Computed values

formula & space group & case & experiment & theory & remark & computed bandgap [eV] \\
\hline
tetragonal V$_3$Cr$_2$Ru(101) & No. 123 & 8.3 Å film & - & HSEsol & - & 0.00 \\
CoS2Cl2 & C2/m & (001) surface, 7.0 Å film & - & r2SCAN+rVV10 & doubtful: a missing or small moment may come from starting with too little spin, or none & 0.00 \\
tetragonal Sc$_4$HfRu(110) & No. 123 & 4.5 Å film & - & r2SCAN & - & 0.00 \\
tetragonal Sc$_3$Ir$_2$Sn(110) & No. 123 & 8.8 Å film & - & PBEsol & - & 0.00 \\
Fr4Mg2Se3S & Cm & - & - & HSE06 & - & 2.82 \\
tetragonal Al$_2$BP$_2$As(100) & No. 119 & 3.6 Å film & - & HSE06 & - & 2.46 \\
Y2IrSi2 & C2/m & - & - & HISS & - & 0.00 \\
Hg4AgPd4 & I4/mmm & - & - & r2SCAN & - & 0.00 \\
half-Heusler TiIrAs & F-43m & (110) surface, 10.4 Å film & - & HSE06 & - & 0.47 \\
hexagonal SrAs(11-20) & No. 187 & 12.0 Å film & - & HSE06 & - & 0.25 \\
Ta$_3$WRu$_2$ & - & thin film exposing the (101) face, about 9 Å thick ({310} on the underlying cubic axes), with Cu for the outermost Ru & - & HSE03 & - & 0.00 \\
Ir$_2$Co$_2$NiAl$_5$ & - & thin film exposing the (110) face, about 8 Å thick ({101} on the underlying tetragonal axes), with Si for the outermost Al & - & vdW-DF3-opt2 & - & 0.00 \\
orthorhombic Ta$_6$W$_5$Mo(010) & No. 71 & 20.4 Å film & - & r2SCAN & - & 0.00 \\
monoclinic Ge$_2$PtS$_2$Te$_2$ & No. 12 & 2D sheet, 2 layers & - & r2SCAN & - & 0.85 \\
orthorhombic ZrTiZnGa & No. 22 & - & - & AM05 & - & 0.00 \\
LuScInF7 & Immm & - & - & HSE06 & - & 5.02 \\
PbHfO3 & R-3 & - & PbHfO3 (perovskite, Pbam): band gap = 3.4 eV (optical measurement) & HISS & - & 4.33 \\
orthorhombic Ru$_2$PtNiSi$_4$ & No. 38 & - & - & r2SCAN & - & 0.00 \\
tetragonal LaYInGa & No. 99 & - & - & HSE06 & - & 0.00 \\
NiSn6Bi & C2/m & (110) surface, 17.1 Å film & - & r2SCAN+rVV10 & - & 0.00 \\
rhombohedral Co$_2$Cu$_5$ & No. 166 & - & - & r2SCAN & - & 0.00 \\
tetragonal NbPdGa(110) & No. 107 & 6.1 Å film & - & r2SCAN & - & 0.00 \\
tetragonal BaPbCa$_2$SbBiS & No. 107 & - & - & B1WC & - & 0.96 \\
orthorhombic Fr$_2$TeS$_2$(110) & No. 36 & 12.8 Å film & - & PBEsol & - & 1.39 \\
CoNi & C2/m & (001) surface, 11.3 Å film & - & PBEsol & - & 0.00 \\
cubic Li$_3$TaO$_4$ (lithium orthotantalate) & No. 217 & - & Li3TaO4 (alloy, Fm-3m): band gap = 4.65 eV & PBEsol & - & 4.44 \\
Mo3Pd2N & P4132 & (001) surface, 5.1 Å film & - & HSE06 & - & 0.00 \\
hexagonal Y$_6$MnAs$_2$ & No. 189 & - & - & HSE06 & - & 0.00 \\
tetragonal Co$_4$Pt$_4$Ni & No. 139 & - & - & HSE06 & - & 0.00 \\
NbNi$_2$Sn & - & thin film exposing the (110) face, about 11 Å thick & - & HSE06 & - & 0.00 \\
Ag2Al3 & R-3m & (0001) surface, 10.8 Å film & - & HSE06 & - & 0.00 \\
tetragonal La$_5$GaSe$_4$ & No. 87 & - & - & HSE06 & - & 0.00 \\